1. Mg2GeSiN4 (Pc): HSE06@PBE calculated widest gap near the Fermi level 4.549 eV, calculated gap between filled and empty levels 4.549 eV
2. (100) Ti3CN2 surface (P21/m), 5.2 Å thick layer: PBE mean distance to the nearest neighbour 1.935 Å, distance between the film's outermost nuclei 4.000 Å, shortest distance between two atoms 1.900 Å
3. (001) AgAsO2 surface (C2), 12.6 Å thick layer: PBEsol electron affinity 2.94 eV
4. Bi2Sb4Te9 (C2/m), sheet, 2 layers: PBEsol+D3 hole mass (harmonic mean over directions) 0.267 m_e
5. (10-11) Os surface (P63/mmc), 12.5 Å thick layer: PET-OMat-S (machine-learned potential) surface energy 3.28 J/m2
6. NbW3Se8 (P-6m2), neutral W-on-Se antisite (site 2 of 4), 36-atom cell: rVV10 density of states within about 0.4 eV of the Fermi level 0.342 states/eV per atom
7. SiGe (P1), In substituting for Si (site 6 of 6), 1 in 24: PBE calculated widest gap near the Fermi level 0.293 eV, calculated gap between filled and empty levels 0.000 eV; vs experiment: Si0.5Ge0.5 (alloy, amorphous): optical gap = 1.45 eV (film, hydrogenated a-Si,Ge:H, about 50 at.% Ge, glow discharge, Tauc plot)
8. CrB-type ZrSi: PBEsol lattice constant a 3.728 Å, lattice constant b 9.877 Å, lattice constant c 3.741 Å, density 5.753 g/cm³, mean distance to the nearest neighbour 2.576 Å, shortest distance between two atoms 2.430 Å; vs experiment: a = 3.764, b = 9.917, c = 3.748 Å (diffraction, on the paper's own axes); ZrSi (phase not stated): density = 5.65 g/cm³ (X-ray density)